Simulation summary

| compound | symmetry | system | functional | mean atomic volume [Å³ per atom] | experiment |
|---|---|---|---|---|---|
| InSc<sub>2</sub>N<sub>3</sub> | Immm, #71 | - | PET-OMat-S (machine-learned potential) | 12 | - |
| SrTiO3 | P4mm | - | MACE-MPA-0 (machine-learned potential) | 12 | SrTiO3 (Pm-3m): volume 11.91 Å³/atom (diffraction) |
| OsAsP | P2/m, #10 | (1,1) superlattice | PET-OMat-S (machine-learned potential) | 16 | - |
| Ti2Ni2SiGe | R3m | 1 + 1 superlattice | PBEsol | 14 | - |
| ZrHfSe<sub>2</sub>Te<sub>2</sub> | Cm, #8 | (1,1) superlattice | PBE+D3(BJ) | 27 | - |
| Al<sub>2</sub>YLaO<sub>6</sub> | R32, #155 | (1,1) superlattice | PBE | 11 | - |
| orthorhombic SiS2 | Ibam | - | rev-vdW-DF2 | 24 | volume 24.65 Å³/atom (diffraction) |
| MoWSeSTe<sub>2</sub> | P3m1, #156 | (1,1) superlattice | PBE+D3(BJ) | 21 | - |